{"formula": "PtIn2", "sg": "Fm-3m", "case": "+2% biaxial strain in the (001) plane, other dimensions held", "xc": "r²SCAN", "average DOS within approximately ±0.2 eV of the Fermi level [states/eV per atom]": 0.381, "Fermi velocity averaged over the Fermi surface [10⁵ m/s]": 11.44, "strain energy [meV atom⁻¹]": 12.03, "mean in-plane stress (negative in compression) [GPa]": 4.165}
{"formula": "Nowotny–Juza LiZnP", "xc": "PBE", "Voigt–Reuss–Hill shear modulus [GPa]": 50.75, "polycrystalline Young's modulus (Hill) [GPa]": 120.6, "elastic stiffness c11 [GPa]": 126.0, "elastic stiffness c12 [GPa]": 33.74, "elastic stiffness c44 [GPa]": 54.09}
{"formula": "Pt9Al2Ge", "sg": "P-3m1", "xc": "r²SCAN", "average DOS within approximately ±0.4 eV of the Fermi level [states/eV per atom]": 0.459}
{"formula": "Ba3ZrHf2O9", "sg": "P4/mmm", "xc": "MACE-MPA-0 (machine-learned potential)", "average volume per atom [Å³/atom]": 15}
{"formula": "TaSnS4", "sg": "Cmmm", "xc": "MACE-MPA-0 (machine-learned potential)", "lowest q = 0 optical phonon frequency ν_opt (minus sign if imaginary) [1/cm]": -52.78}
{"formula": "Ti3MoCN3", "sg": "Amm2", "case": "-3% (001) biaxial strain, out-of-plane dimension fixed", "xc": "PBEsol", "average DOS within approximately ±0.2 eV of the Fermi level [states/eV per atom]": 0.319, "strain energy [meV atom⁻¹]": 47.97, "mean in-plane stress (negative in compression) [GPa]": -28.92}
{"formula": "HfZr2CN2", "sg": "C2/m", "xc": "PET-OMat-S (machine-learned potential)", "remark": "without LO-TO splitting", "ω_max(Γ) [1/cm]": 610}
{"formula": "Ge2SSe", "sg": "R-3m", "expt.": "Ge2SSe (alloy, Pnma): smallest direct gap 1.38 eV (polarised absorption and photoreflectance)", "xc": "r²SCAN", "remark": "doubtful: the gap is so narrow that the bands may be crossed or inverted", "calculated minimum direct band gap [eV]": 0.043}
{"formula": "delafossite PdCoO2", "xc": "PBEsol", "enthalpy of formation [eV atom⁻¹]": -0.9}
{"formula": "NbCoAl", "sg": "Amm2", "case": "uniaxially strained by +0.5% along [010]", "xc": "PBE", "average DOS within approximately ±0.4 eV of the Fermi level [states/eV per atom]": 0.941}
{"formula": "perovskite SrFeO3", "case": "alternating spin-up and spin-down (111) planes", "expt.": "SrFeO3 (cubic perovskite, Pm-3m): ordered moment 2.96 μB (single crystal, for Fe, 2 K, single-crystal neutron diffraction)", "xc": "PBEsol", "average DOS within approximately ±0.4 eV of the Fermi level [states/eV per atom]": 0.383, "maximum local spin moment [μB]": 2.719, "total energy with respect to the ferromagnetically initialised solution [meV per Fe atom]": 291.1}
{"formula": "TaVW2", "sg": "Pmmm", "xc": "LDA (VWN)", "average DOS within approximately ±0.2 eV of the Fermi level [states/eV per atom]": 0.894, "Fermi velocity averaged over the Fermi surface [10⁵ m/s]": 5.050}
{"formula": "Li3PbGaTe4", "sg": "P-43m", "xc": "PET-OMAD-S (machine-learned potential)", "Voigt–Reuss–Hill shear modulus [GPa]": 7.33, "polycrystalline Young's modulus (Hill) [GPa]": 20.40, "elastic stiffness c11 [GPa]": 42.47, "elastic stiffness c12 [GPa]": 25.44, "elastic stiffness c44 [GPa]": 6.64}
{"formula": "HfZr2TiO8", "sg": "C222", "case": "uniaxially strained by -2% along [100]", "xc": "r²SCAN", "electron effective mass m* [m0]": 0.95}
{"formula": "MoTiIrAl6", "sg": "P2", "case": "at 7.5 GPa", "xc": "PBE", "a-axis length [Å]": 4.741, "b-axis length [Å]": 6.711, "lattice parameter c [Å]": 4.782, "crystal density [g/cc]": 6.277, "average distance from each atom to its closest neighbor [Å]": 2.590, "Ir-site bond length averaged over the 10 nearest neighbours [Å]": 2.679}
{"formula": "Pb2SnNb3O9", "sg": "P4/mmm", "xc": "PBE", "average DOS within approximately ±0.4 eV of the Fermi level [states/eV per atom]": 0.345}